{"formula": "Sr2HfZrO6", "sg": "Pmm2", "xc": "PBEsol", "volume [Å3/atom]": 14.0}
{"formula": "PdNiAs", "sg": "P6̄2m, #189", "xc": "AM05", "volume [Å3/atom]": 13.5}
{"formula": "InAl₂NP₂", "sg": "I4̄m2, #119", "xc": "PBE", "volume [Å3/atom]": 18.2}
{"formula": "ordered Ge₀.₃₇₅Si₀.₆₂₅", "sg": "Cm, #8", "xc": "GFN1-xTB (tight binding)", "volume [Å3/atom]": 22.8}
{"formula": "ordered Si₀.₅Ge₀.₅", "sg": "P6̄m2, #187", "xc": "MACE-MPA-0 (machine-learned potential)", "volume [Å3/atom]": 21.8}
{"formula": "CuAl2-type Mo₂B", "xc": "LDA", "volume [Å3/atom]": 11.7, "experiment": "volume = 12.15 Å³/atom (diffraction)"}
{"formula": "Ni", "sg": "I4/mmm, #139", "xc": "PBE", "volume [Å3/atom]": 10.8, "experiment": "Ni (Fm-3m): volume = 10.94 Å³/atom (293 K, diffraction)"}
{"formula": "2H-SnS₂", "case": "ε_biax = -2.4% in the (0001) plane", "xc": "LDA", "volume [Å3/atom]": 21.2}
{"formula": "PtNiSi₂", "sg": "Pmn2₁, #31", "xc": "CHGNet 0.3.0 (machine-learned potential)", "volume [Å3/atom]": 13.9}
{"formula": "CsRbMnF₆", "sg": "F4̄3m, #216", "xc": "PBEsol", "volume [Å3/atom]": 18.2}
{"formula": "filled skutterudite LaOs4P12", "sg": "Im-3", "xc": "PET-MAD-S 1.6 (machine-learned potential)", "volume [Å3/atom]": 15.7}
{"formula": "VTi₃Si₄", "sg": "Pmmm, #47", "xc": "PBEsol", "volume [Å3/atom]": 13.8}
{"formula": "Rb₃ZnCl₅", "sg": "I4/mcm, #140", "xc": "PET-OMat-S (machine-learned potential)", "volume [Å3/atom]": 32.5}
{"formula": "PbCl2-type ThO₂", "xc": "PET-OMat-S (machine-learned potential)", "volume [Å3/atom]": 13.9, "experiment": "ThO2 (Fm-3m): volume = 14.63 Å³/atom (diffraction)"}
{"formula": "LiMg₆InO₈", "sg": "P4/mmm, #123", "case": "ε_biax = -0.75% in the (110) plane", "xc": "PBE", "volume [Å3/atom]": 9.9}
{"formula": "NbMo", "sg": "Pm3̄m, #221", "xc": "LAK", "volume [Å3/atom]": 17.4}
{"formula": "ordered Ca₀.₅Sr₀.₅TiO₃", "sg": "Fm3̄m, #225", "xc": "PBEsol", "volume [Å3/atom]": 11.6}
{"formula": "EuScMn4P4", "sg": "P2/m", "case": "+1.6% uniaxial strain along [010]", "xc": "PBEsol", "volume [Å3/atom]": 15.5}
{"formula": "smithsonite (ZnCO3)", "sg": "R-3c", "case": "-2.4% uniaxial strain along [0001]", "xc": "PET-MAD-S 1.6 (machine-learned potential)", "volume [Å3/atom]": 9.2, "experiment": "unstrained ZnCO3 (R-3c): volume = 9.39 Å³/atom (diffraction)"}
{"formula": "beta-HfNCl", "case": "ε_biax = +1.5% in the (0001) plane", "xc": "PET-MAD-S 1.6+D3(BJ) (machine-learned potential)", "volume [Å3/atom]": 17.4}
{"formula": "AlBN2", "sg": "P-6m2", "xc": "MACE-MPA-0+D3(BJ) (machine-learned potential)", "volume [Å3/atom]": 11.3}
{"formula": "InTe", "sg": "R3m, #160", "xc": "LDA", "volume [Å3/atom]": 34.2, "experiment": "InTe (Fm-3m): volume = 29.22 Å³/atom (diffraction)"}
{"formula": "Cr₃GaP", "sg": "Pm3̄m, #221", "xc": "SCAN", "remark": "doubtful", "volume [Å3/atom]": 16.3}
{"formula": "L12 PdCu3", "sg": "Pm-3m", "xc": "MACE-MPA-0 (machine-learned potential)", "volume [Å3/atom]": 12.9, "experiment": "volume = 12.56 Å³/atom (diffraction)"}
{"formula": "TiTa2NbO8", "sg": "Cmmm", "xc": "MACE-MPA-0 (machine-learned potential)", "volume [Å3/atom]": 11.8}
{"formula": "AuBiTe₂", "sg": "P3m1, #156", "xc": "MACE-MPA-0 (machine-learned potential)", "volume [Å3/atom]": 38.0}
{"formula": "IrCu₃N", "sg": "Pm3̄m, #221", "xc": "revPBE", "volume [Å3/atom]": 11.9}
{"formula": "CrFeTe2", "sg": "P-3m1", "xc": "PBEsol", "volume [Å3/atom]": 18.5}
{"formula": "ilmenite-type CaSnO₃", "case": "3 GPa", "xc": "PBE+D3(BJ)", "volume [Å3/atom]": 13.4, "experiment": "CaSnO3 (R-3) at ambient pressure: volume = 13.29 Å³/atom (diffraction)"}
{"formula": "InB5N4P2", "sg": "P3m1", "xc": "PBE+D3(BJ)", "volume [Å3/atom]": 11.4}
{"formula": "ordered Hf₀.₆Zr₀.₄S₀.₆Se₁.₄", "sg": "P3m1, #156", "case": "ε_biax = -1.5% in the (0001) plane", "xc": "MACE-MPA-0+D3(BJ) (machine-learned potential)", "volume [Å3/atom]": 22.9}
{"formula": "TiNb₃O₈", "sg": "Immm, #71", "case": "ε_biax = -3% in the (001) plane", "xc": "CHGNet 0.3.0 (machine-learned potential)", "volume [Å3/atom]": 11.4}